DFT-HSE06 gives OsPb2NaO6 [P21/c] a highest Os on-site moment magnitude within atom-centered spheres of 0.53 μ_B.
DFT-HSE06 predicts that Bi5S8 [F-43m] has a highest S on-site moment magnitude within atom-centered spheres of 0.13 μ_B.
DFT-HSE06 gives K2TlCeCl6 [P21/c] a highest Ce on-site moment magnitude within atom-centered spheres of 0.98 μ_B.
DFT-HSE06 gives CuCo2(PO4)2 [P-1] a highest Co on-site moment magnitude within atom-centered spheres of 2.60 μ_B and a highest Cu on-site moment magnitude within atom-centered spheres of 0.76 μ_B.
DFT-HSE06 gives TaV2O6 [Amm2] a highest V on-site moment magnitude within atom-centered spheres of 1.47 μ_B.
DFT-HSE06 gives VBrCl3 [P21/m] a highest V on-site moment magnitude within atom-centered spheres of 0.89 μ_B.
DFT-HSE06 gives AlFeLiF6 [P42nm] a highest Fe on-site moment magnitude within atom-centered spheres of 3.48 μ_B.
DFT-HSE06 gives KScCrCl6 [C2/c] a highest Cr on-site moment magnitude within atom-centered spheres of 3.46 μ_B.
DFT-HSE06 predicts that NaLi3CrSbO6 [C2] has a highest Cr on-site moment magnitude within atom-centered spheres of 2.46 μ_B.
DFT-HSE06 gives Fe2Na4K2O5 [P42/mnm] a highest Fe on-site moment magnitude within atom-centered spheres of 3.22 μ_B and a highest O on-site moment magnitude within atom-centered spheres of 0.14 μ_B.
DFT-HSE06 predicts that MoMnBa2O6 [R-3m] has a highest Mn on-site moment magnitude within atom-centered spheres of 4.03 μ_B. In the lab, MoMnBa2O6 (Fm-3m) shows an ordered moment of 3.87 μB (for Mn, 1.5 K, neutron powder diffraction).
DFT-HSE06 predicts that AgNiPd2O6 [C2/m] has a highest Ni on-site moment magnitude within atom-centered spheres of 0.93 μ_B.
DFT-HSE06 gives Sr3CuSb2O9 [C2/m] a highest Cu on-site moment magnitude within atom-centered spheres of 0.78 μ_B.
DFT-HSE06 predicts that NiSbO4 [I41md] has a highest Ni on-site moment magnitude within atom-centered spheres of 1.19 μ_B and a highest O on-site moment magnitude within atom-centered spheres of 0.12 μ_B.
DFT-HSE06 gives CuCaBaF6 [Imma] a highest Cu on-site moment magnitude within atom-centered spheres of 0.83 μ_B.
DFT-HSE06 predicts that TaSnCrO6 [P-31c] has a highest Cr on-site moment magnitude within atom-centered spheres of 2.53 μ_B.
DFT-HSE06 predicts that CrCeSbO6 [P-31c] has a highest Cr on-site moment magnitude within atom-centered spheres of 2.44 μ_B.
DFT-HSE06 gives Mg3V5O16B4 [P1] a highest V on-site moment magnitude within atom-centered spheres of 2.03 μ_B.
DFT-HSE06 predicts that strontium cobaltate [Pna21] has a highest Co on-site moment magnitude within atom-centered spheres of 0.96 μ_B. In experiments on SrCoO3 (cubic perovskite, Pm-3m), the ordered moment is 2.5 μB (single crystal, for Co, high-pressure synthesis).
DFT-HSE06 predicts that Cu3Cr4P6O24 [P-1] has a highest Cr on-site moment magnitude within atom-centered spheres of 2.38 μ_B and a highest Cu on-site moment magnitude within atom-centered spheres of 0.81 μ_B.
DFT-HSE06 predicts that ScYTe2 [Imm2] has a highest Sc on-site moment magnitude within atom-centered spheres of 0.55 μ_B and a highest Y on-site moment magnitude within atom-centered spheres of 0.31 μ_B.
DFT-HSE06 gives Ti3SBr7 [P3m1] a highest Ti on-site moment magnitude within atom-centered spheres of 0.83 μ_B.
DFT-HSE06 gives MoTl2Cl6 [I4/mmm] a highest Mo on-site moment magnitude within atom-centered spheres of 1.37 μ_B.
DFT-HSE06 gives MoFeLaCaO6 [Pc] a highest Fe on-site moment magnitude within atom-centered spheres of 3.96 μ_B and a highest Mo on-site moment magnitude within atom-centered spheres of 0.96 μ_B.